Ag3O (P-31m): calculated and measured properties

Lattice constant c. Experiment gives 4.95 Å and 4.951 Å. Calculations give 4.969 Å with r2SCAN.

Volume. In the lab it is 15.16 Å³/atom (diffraction). Calculations give 15.56 Å³/atom with r2SCAN-L, 15.77 Å³/atom with PBE, 15.23 Å³/atom with r2SCAN+SOC, 15.75 Å³/atom with optB88-vdW, 15.24 Å³/atom with r2SCAN, 15.55 Å³/atom with HSE06, 14.97 Å³/atom with r2SCAN+rVV10, 14.77 Å³/atom with PBEsol, 15.22 Å³/atom with optB86b-vdW, 15.76 Å³/atom with MACE-MPA-0 (machine-learned potential), 14.83 Å³/atom with HSEsol, 16.38 Å³/atom with BEEF-vdW, 14.78 Å³/atom with AM05 and 15.88 Å³/atom with CHGNet 0.3.0 (machine-learned potential).

Lattice constant a. Experiment gives 5.318 Å (diffraction). Calculations give 5.323 Å with r2SCAN.